DFT results

When the (110) surface of Nb2Mo2Mn8InAlSn2 (space group P4/mmm) is calculated with r2SCAN, the surface energy is 1.5 J/m².

When MnCo₂B (space group Cm, #8) is calculated with r2SCAN, the D_calc is 7.66 g/cm3, the energy relative to competing phases is 305 meV atom⁻¹, the cohesion energy is 4.70 eV atom⁻¹ and the density of states at the Fermi level is 0.43 per eV per atom.

When NbO(SeO₃)F (space group Pca2₁, #29) is calculated with r²SCAN+rVV10, the magnetic moment per atom is 0.0 Bohr magnetons per atom.

We ran r2SCAN on AlBO3 (space group C2/c) and found that its E_form is -2.9 eV atom⁻¹.

We ran r2SCAN on MgScTiS₄ (space group Pm, #6) and found that its D_calc is 2.81 g/cm3, its energy relative to competing phases is 35 meV atom⁻¹ and its cohesion energy is 5.00 eV atom⁻¹.

When TbMn₂Al₂C (space group P4/mmm, #123) is calculated with r2SCAN (remark: 4f moments left out), the largest atomic magnetic moment is 2.60 μ_B, the magnetic polarization J is 0.00 T, the spin polarization ratio at the Fermi energy (absolute value) is 0.00 % and the FM stabilisation energy against the most favourable competing order is -16.3 meV per magnetic atom.

When Sc₂SnO₅ (space group Pbcn, #60) (no spin) is calculated with r2SCAN, the cell volume per atom is 13 Å3/atom.

When the (100) surface of Mn2MoF7 (space group Cc) is calculated with r²SCAN+U (remark: may be polar), the surface energy is 0.8 J/m².

We ran r²SCAN+U+rVV10 on MnF₃ (space group I4₁/a, #88) and found that its E_form is -2.7 eV atom⁻¹. Measurements on MnF3 (C2/c) find a formation enthalpy of -256 kcal/mol (298 K, mass spectrometry and calorimetry).

We ran r2SCAN on the (0001) surface of Li2Sc3P3S (space group P3m1) and found that its surface energy is 0.5 J/m².

We ran r2SCAN on SrSc₂SiO₆ (space group P2₁2₁2₁, #19) and found that its cell volume per atom is 13 Å3/atom.

When Tm₂GeTe₄ (space group P2, #3) is calculated with r²SCAN+rVV10 (remark: 4f levels left out), the calculated E_gap is 0.9 eV.

We ran r2SCAN on Sc₂Si (space group Pmma, #51) and found that its E_form is -0.7 eV atom⁻¹.

We ran r²SCAN+U on Y2Co2O7 (space group Fd-3m) and found that its E_form is -2.3 eV atom⁻¹.

We ran r2SCAN on Zr₂CuSi (space group Pnma, #62) (no spin) and found that its cell volume per atom is 18 Å3/atom.

We ran r2SCAN on Fe₂CoGa₅ (space group P4/mmm, #123) and found that its calculated E_gap is 0.0 eV.

We ran r2SCAN on Y₂CdS₄(001) surface (space group I4̄m2, #119) and found that its IP is 6.1 eV.

When Pd₃InAs₃ (space group Pca2₁, #29) is calculated with r²SCAN+rVV10, the E_form is -0.4 eV atom⁻¹.

We ran r²SCAN+rVV10 on V₃NiSb₅ (space group C2/m, #12) and found that its E_form is -0.1 eV atom⁻¹.

When SbAsSe₄ (space group P2₁/c, #14) is calculated with r²SCAN+rVV10, the E_form is -0.2 eV atom⁻¹.

When ScFe (space group Pm3̄m, #221) is calculated with r2SCAN, the D_calc is 4.92 g/cm3, the energy relative to competing phases is 237 meV atom⁻¹, the cohesion energy is 4.23 eV atom⁻¹ and the density of states at the Fermi level is 1.45 per eV per atom.

When Sr4BiSbTe (space group I212121) (light: sun, lifetime: 1, gap: HSE06, bands: semilocal) is calculated with a photovoltaic cell's simulation (drift-diffusion, with HSE06's gap and AMSET on r²SCAN's bands), the PCE under solar illumination is 15.3 %, the Voc (solar illumination) is 0.81 V, the short-circuit responsivity under the solar spectrum is 241 mA/W and the fill factor under solar illumination is 78 %.

We ran r2SCAN on K2SiO3 (space group Cmcm) and found that its cell volume per atom is 17 Å3/atom. As measured, K2SiO3 (P21/c) has a volume of 16.80 Å³/atom (diffraction).

We ran HSE06, with r²SCAN's spin-orbit correction on Zn2BeIn4Te9 (space group C2) (light: sun, lifetime: 1, gap: HSE06, bands: semilocal) and found that its calculated absorber band gap in the cell is 1.37 eV.